crystal; space group; case; functional; remark; result; lab value
InNbNi2(331) slab; Fm-3m, no. 225; without spin polarization; DFT (r2SCAN); -; WF 4.51 eV; -
CuK5Sb2; R-3m, no. 166; -; r²SCAN+rVV10; -; "Wulff shape elongation 1.08; flatness of the minimum-surface-energy crystal shape 1; largest {hkl} Wulff area fraction 66 %; Wulff-shape surface energy Σγ_hkl A_hkl/ΣA_hkl 0.33 J/m²; 5 nm particle formation energy -0.381 eV per atom"; -
SnCu4P10; R3m, no. 160; -; DFT (r2SCAN); -; E_f -0.18 eV per atom; -
stannite CdCu2GeS4; -; -; r²SCAN+rVV10; -; magnetization M 0.00 μB/atom; -
chalcopyrite AlAgTe2; -; -; hybrid DFT (HSE06); -; "theoretical E_g (direct) 2.09 eV; theoretical band-gap energy (incl. SOC) 1.89 eV; mass density 5.26 g/cc; E_hull (compound itself excluded from the hull) -68 meV atom⁻¹"; band gap 2.35 eV (chalcopyrite), band gap 2.27 eV (chalcopyrite, 300 K)
antiperovskite La3AlN; Pm-3m; face: (1 1 0), rich: La; DFT (r2SCAN); -; surface formation energy of the most stable termination of the (110) facet at the upper limit of the lanthanum chemical potential 0.88 J/m²; -
epsilon-Cu15Si4(111) slab; -; -; DFT (r2SCAN); on the Cu6Si side of (111), C next to Cu, O to Si, at a higher saddle than the lowest, with the bond at 1.44 Å; E_TS(CO2 dissociation, r²SCAN) 0.69 eV; -
monoclinic SnLi2O3; -; -; hybrid DFT (HSE06); -; "theoretical E_g (direct) 5.23 eV; theoretical band-gap energy (incl. SOC) 5.10 eV"; -
CdBi2O4; I41/amd, no. 141; -; DFT (r2SCAN); -; "shear elastic modulus 20 GPa; Young's modulus of elasticity 50 GPa"; -
Nb3SbTe3; P21/m, no. 11; -; r²SCAN+rVV10; -; volume 25.8 Å³/atom; -
MoFeLaCaO6; Pc, no. 7; -; r²SCAN+U; -; "shear elastic modulus 76 GPa; Young's modulus of elasticity 201 GPa"; -
RuLa16O16Se3S8; Cm, no. 8; -; DFT (r2SCAN); -; "mass density 5.63 g/cc; E_hull (compound itself excluded from the hull) 126 meV atom⁻¹; energy of cohesion 6.38 eV per atom"; -
LaRu2Al2B; P4/mmm; (001) surface; DFT (r2SCAN); -; adsorption energy of intact H2O (r²SCAN) -0.74 eV; -
manganochromite (Cr2MnO4); -; (100)-oriented surface; the study of adsorption in HSE06 (starting from r²SCAN's structures); -; H2O adsorption energy (HSE06) -0.43 eV; -
orthorhombic PbF2; -; -; the Bethe-Salpeter equation (on r²SCAN's bands); -; "S_1 exciton binding energy (BSE) 0.806 eV; energy of the first bright exciton relative to the lowest singlet exciton 0.000 meV; energy spacing from the lowest singlet exciton (S_1) to the first nondark one 0.000 meV; total oscillator strength of the lowest bright exciton 0.32 per nm³; first bright exciton's oscillator strength in its most strongly absorbed polarisation 1.0 per nm³; singlet–triplet energy gap ΔE_ST 484.0 meV"; -
BaAg2SiS4; I222; -; a fit to the RPA's screening (on r²SCAN's bands); -; range-separation parameter 1.29 Å⁻¹; -
MgSiO3 ilmenite; -; interstitial iron atom; DFT (r2SCAN); -; "binding energy for single-Fe insertion -7.80 eV; change in cell volume induced by one extra iron atom 15.3 Å3; Fe-induced change in net cell magnetic moment (one atom added) 2 Bohr magnetons"; -
Nb3LaSr3O12; R3, no. 146; -; DFT (r2SCAN); -; compression modulus 128 GPa; -
C14 Co3Mo2Si(20-21) slab; -; without spin polarization; DFT (PBEsol); -; E_surf 3.11 J/m²; -
Ce2SeS; P4/mmm; -; r²SCAN+rVV10; -; "mass density 6.34 g/cc; E_hull (compound itself excluded from the hull) 24 meV atom⁻¹; energy of cohesion 5.83 eV per atom; N(E_F) 0.86 per eV per atom"; -
GaMn5(10-1) slab; C2/m, no. 12; -; DFT (r2SCAN); -; E_surf 1.60 J/m²; -
wurtzite BP; -; -; hybrid DFT (HSE06); -; E_f -0.48 eV per atom; BP (F-43m): formation enthalpy -115.5 kJ/mol (298 K, fluorine combustion calorimetry)
Ti3Sr4O10; I4/mmm, no. 139; interstitial potassium atom; DFT (r2SCAN); -; "change in cell volume induced by one extra potassium atom 15.3 Å3; K-induced change in net cell magnetic moment (one atom added) 0.00 Bohr magnetons"; -
Sc5Te6(10-1) slab; C2/m, no. 12; -; DFT (r2SCAN); -; E_surf 0.36 J/m²; -
AlCu2Pr; Cmcm, no. 63; -; DFT (r2SCAN); -; "mass density 6.35 g/cc; E_hull (compound itself excluded from the hull) 72 meV atom⁻¹; N(E_F) 0.78 per eV per atom"; -
Sc2O3; R-3c, no. 167; interstitial sodium atom; r²SCAN, against HSE06's band edges; -; "donor level below the CBM 0.86 eV; energy separation between the deepest defect level and the nearest band edge 0.86 eV"; -
La5Ge2C2(100) slab; Pnma, no. 62; -; r²SCAN+rVV10; -; E_surf 0.94 J/m²; -
AgIn3Sb2Te2; Cmm2; (010) surface; r²SCAN+rVV10; -; E_surf 0.44 J/m²; -
Y2HfCu4Ge4; Imm2; -; DFT (r2SCAN); -; "shear elastic modulus 75 GPa; Young's modulus of elasticity 187 GPa"; -
bilayer ruthenate Ru2Ca3O7; -; -; DFT (r2SCAN); -; "mass density 4.97 g/cc; E_hull (compound itself excluded from the hull) 8 meV atom⁻¹; energy of cohesion 5.49 eV per atom; N(E_F) 0.30 per eV per atom"; -
Sc7CoBr12; R-3, no. 148; -; hybrid DFT (HSE06); -; "theoretical E_g (direct) 0.68 eV; theoretical band-gap energy (incl. SOC) 0.65 eV"; -
Fe2ErSi2; I4/mmm, no. 139; -; DFT (r2SCAN); -; E_f -0.59 eV per atom; -